First-principles data

Q: What does r²SCAN give for Ga₄SnSb₂S in #121 (constrained to the Ga₄SnSb₂Se lattice)?
A: The mean distance to the nearest neighbour is 2.574 Å and the mean distance from the S site to its 4 nearest neighbours is 2.520 Å.

Task: estimate the GGA-PBEsol result for marcasite-type osmium dinitride (remark: without LO-TO splitting).
Answer: highest zone-center phonon frequency 854 cm-1

Task: estimate the r²SCAN result for CsLiSnS2 in C2/m.
Answer: hole mass (harmonic mean over directions) 1.496 m_e and highest zone-centre vibration of the computed cell 427.8 cm⁻¹

Q: What does rSCAN give for the V-Ir compound VIr₇ in #225?
A: The formation energy is -0.25 eV/atom.

Task: estimate the mBEEF result for zirconium titanium silicide (ZrTiSi) in #139.
Answer: volume 17.4 Å³/atom

Task: estimate the MACE-MPA-0 (machine-learned potential) result for Al3B2As4Sb in R3m (remark: without LO-TO splitting).
Answer: highest zone-center phonon frequency 479 cm-1

Q: What does HSE give for the Mg-Sc-Cu compound Mg₂Sc₂Cu in #139 (-1.5% uniaxial strain parallel to [100])?
A: The calculated band gap is 0.00 eV.

Q: What does HISS give for Ca₂SnSe₂S₂ in #55 (remark: doubtful)?
A: The hole mass (harmonic mean over directions) is 0.824 m_e.

Task: estimate the HISS result for the Ti-Mo-Al compound TiMo₂Al₉ in #69.
Answer: density of states within about 0.4 eV of the Fermi level 0.227 states/eV per atom, shear modulus (Hill average) 113.3 GPa, Young's modulus (Hill average) 270.1 GPa, Poisson's ratio (Hill average) 0.192, longitudinal speed of sound in a polycrystal 8.128 km/s and transverse speed of sound in a polycrystal 5.019 km/s

Q: What does TASK give for barium indium nitride (Ba₃InN₃) in #176?
A: The hole mass (harmonic mean over directions) is 1.004 m_e.

Q: What does GGA-PBEsol give for potassium platinum sulfide (K₂PtS₂) in #71 (+1% equibiaxial strain in (010))?
A: The volume is 23.9 Å³/atom.
In the lab, unstrained K2PtS2 (Immm) shows a volume of 23.82 Å³/atom (diffraction).

Task: estimate the r²SCAN result for lithium cadmium gallium sulfide (LiCd₂GaS₄) in #121.
Answer: static dielectric constant 8.3

Q: What does vdW-DF2 give for the Y-Au-In compound YAu₂In in #225 (constrained to the ZrAu₂In lattice) (remark: doubtful)?
A: The mean Fermi velocity is 8.026 10⁵ m/s.

Q: What does B3PW91 give for CaF2 in P42/mnm?
A: The calculated band gap is 9.30 eV.
In experiments on CaF2 (fluorite, Fm-3m), the band gap is 12.0 eV.

Q: What does GGA-PBEsol give for In4SOTe4 in Imm2?
A: The formation energy is -0.37 eV/atom.

Q: What does r²SCAN give for AgNiGaAl in P4mm?
A: The density of states within about 0.2 eV of the Fermi level is 0.239 states/eV per atom, the mean Fermi velocity is 9.421 10⁵ m/s, the Drude plasma energy (mean over directions) is 7.142 eV, the Drude plasma energy (in the basal plane) is 7.056 eV, the Drude plasma energy (along c) is 7.310 eV and the resistivity times mean free path, ρλ (mean over directions) is 10.51 10⁻¹⁶ Ω m².